Simulation summary

When orthorhombic In4GaAsSb4 [Imm2] is calculated with DFT-LDA, the V/N is 31.3 Å³ per atom.
When CsCuO (Cmcm) is measured, the volume is 25.60 Å³/atom (diffraction). When orthorhombic cesium copper oxide (CsCuO) [Cmcm] is calculated with AM05, the V/N is 25.1 Å³ per atom.
We ran rVV10+SOC on RaMgPH [P3m1] (+0.5% biaxial strain in the (0001) plane) and found that its V/N is 23.1 Å³ per atom.
Experiment gives KBiS2 (R-3m) a volume of 27.18 Å³/atom (293 K, diffraction). We ran r²SCAN on trigonal KBiS2 (potassium bismuth disulfide) [P-3m1] and found that its V/N is 27.6 Å³ per atom.
When tetragonal V-Au compound VAu3 [P4/mmm] is calculated with PET-MAD-S 1.6 (machine-learned potential) (remark: not the ground state), the V/N is 16.6 Å³ per atom.
When O1-NiO2 [P-3m1] is calculated with DFT-LDA, the V/N is 8.9 Å³ per atom.
We ran OFR2 on Sn2CuIn [P4/mmm] and found that its V/N is 22.1 Å³ per atom.
We ran rev-vdW-DF2 on monoclinic ordered CdS0.75Se0.25 [Cm] and found that its V/N is 26.9 Å³ per atom.
We ran DFT-LDA on rhombohedral Zr-V-Fe compound Zr2VFe3 [R-3m] (remark: doubtful: it relaxed to a cell whose proportions differ from the given one's by over 8%) and found that its V/N is 13.5 Å³ per atom.
In the lab, NiS2 (Pa-3) shows a volume of 15.24 Å³/atom (135 K, diffraction). We ran DFT-LDA on pyrite-type nickel disulphide and found that its V/N is 13.7 Å³ per atom.
Measurements on AgTlTe (Pnma) find a volume of 27.63 Å³/atom (diffraction). When orthorhombic silver thallium telluride (AgTlTe) [Pnma] is calculated with SevenNet-l3i5 (machine-learned potential), the V/N is 29.3 Å³ per atom.
When tetragonal ordered Sn0.75Ge0.25O2 [P-4m2] is calculated with rigid-ion Morse (force field), the V/N is 12.5 Å³ per atom.
We ran optPBE-vdW on orthorhombic potassium rubidium chromium hydride (KRbCrH5) [Pmmm] (remark: not the ground state) and found that its V/N is 17.2 Å³ per atom.
When NaTlS [P3m1] is calculated with N12, the V/N is 27.6 Å³ per atom.
We ran HSE on tetragonal Cu2OSe [I-42d] and found that its V/N is 15.2 Å³ per atom.
When Heusler Co2MnGa [Fm-3m] (+1.6% axial strain in the [110] direction) is calculated with HSE (remark: doubtful), the V/N is 13.7 Å³ per atom.
When tetragonal Ru-Rh-In-Ga compound RuRh2In2Ga [I4/mmm] is calculated with HISS, the V/N is 15.2 Å³ per atom.
When trigonal hafnium rhenium platinum selenide (HfRePtSe6) [P3m1] is calculated with rVV10, the V/N is 23.2 Å³ per atom.
We ran SevenNet-l3i5 (machine-learned potential) on Mn6Mo2W [Fmmm] and found that its V/N is 12.8 Å³ per atom.
When Ir2Ni [P-3m1] is calculated with r2SCAN+rVV10, the V/N is 13.1 Å³ per atom.
We ran r²SCAN on cubic Cu-Ga compound Cu7Ga [Fm-3m] and found that its V/N is 11.8 Å³ per atom.
When tetragonal strontium silver lead sulfide (SrAg2PbS4) [I-42m] is calculated with HSE, the V/N is 23.8 Å³ per atom.
When AlInN2 [P-4m2] is calculated with DFT-LDA, the V/N is 12.5 Å³ per atom.
We ran DFT-LDA on monoclinic W2OF8 [C2/m] and found that its V/N is 13.7 Å³ per atom.
When rhombohedral ordered Hg0.2Zn0.8Te [R3m] (-1.5% axial strain in the [1-100] direction) is calculated with HSE, the V/N is 30.0 Å³ per atom.
Experimentally, ScS (Fm-3m) has a volume of 17.23 Å³/atom (diffraction). When hexagonal ScS (scandium monosulphide) [P63/mmc] is calculated with GGA-PBEsol, the V/N is 17.4 Å³ per atom.
When Cs2GeP2 [Ibam] is calculated with MACE-MPA-0+D3(BJ) (machine-learned potential), the V/N is 32.8 Å³ per atom.
We ran AM05 on HfSn2 [Cmcm] and found that its V/N is 22.0 Å³ per atom.
When orthorhombic W-Co-Pt compound WCoPt [Imm2] (+1% axial strain in the [010] direction) is calculated with r²SCAN, the V/N is 13.7 Å³ per atom.
In experiments on CoSnF6 (R-3), the volume is 13.65 Å³/atom (diffraction). We ran r2SCAN+rVV10 on rhombohedral cobalt tin fluoride (CoSnF6) [R-3] (remark: doubtful: it relaxed to a cell whose proportions differ from the given one's by over 8%) and found that its V/N is 12.7 Å³ per atom.
When hexagonal yttrium zirconium copper germanide (YZrCu2Ge2) [P-6m2] is calculated with SOGGA11, the V/N is 19.1 Å³ per atom.
As measured, unstrained HgTe (F-43m) has a volume of 34.01 Å³/atom (diffraction). When cubic mercury(II) telluride [F-43m] (+1.5% equibiaxial strain in (110)) is calculated with r2SCAN+D3(BJ)+SOC, the V/N is 35.0 Å³ per atom.